## orthorhombic NiMg3C4 [Immm, No. 71]
PET-OMat-S (machine-learned potential) results
cell volume per atom: 11 A^3/atom

## tetragonal AlBi2Pd3Cl2 [I-4m2, No. 119], at 1 GPa
PBE+D3(BJ) results
cell volume per atom: 21 A^3/atom

## Nb2CSi [R-3m]
PET-MAD-S 1.6 (machine-learned potential) results
cell volume per atom: 14 A^3/atom

## MgZnO2 [Cm]
PBEsol results
cell volume per atom: 12 A^3/atom

## monoclinic ordered MoSe0.75Te1.25 [Pm, No. 6]
PBE+D3(BJ) results
cell volume per atom: 23 A^3/atom

## rhombohedral MnPbI4 [R-3m, No. 166]
PET-OMat-S+D3(BJ) (machine-learned potential) results
cell volume per atom: 36 A^3/atom

## rock-salt rubidium bromide [Fm-3m, No. 225]
LDA results
cell volume per atom: 37 A^3/atom
measured: volume 40.65 Å³/atom (diffraction)

## rhombohedral ordered CoGe0.25Si0.75 [R3, No. 146], +1% uniaxial strain along [11-20]
GFN1-xTB (tight binding) results
cell volume per atom: 12 A^3/atom

## trigonal ordered W0.75Mo0.25S1.75Se0.25 [P3m1, No. 156]
PBE+D3(BJ) results
cell volume per atom: 18 A^3/atom

## tetragonal Fe2YSi2 [I4/mmm, No. 139], +2% biaxial strain in the (001) plane
PBEsol results
cell volume per atom: 15 A^3/atom

## B20 CoSi [P213]
WC results
cell volume per atom: 11 A^3/atom

## tetragonal BiThSe [P4/nmm, No. 129]
SevenNet-l3i5 (machine-learned potential) results
cell volume per atom: 29 A^3/atom

## orthorhombic SnZn3SSe2Te [Pmm2, No. 25]
PBEsol results
cell volume per atom: 21 A^3/atom

## orthorhombic Pd3Mo2 [Cmcm, No. 63]
EAM (force field) results
cell volume per atom: 16 A^3/atom

## CoAl [R-3m]
PBE results
cell volume per atom: 12 A^3/atom

## monoclinic Al5In2AsSb4P2 [Cm, No. 8], +0.5% uniaxial strain along [100]
MACE-MPA-0 (machine-learned potential) results
cell volume per atom: 27 A^3/atom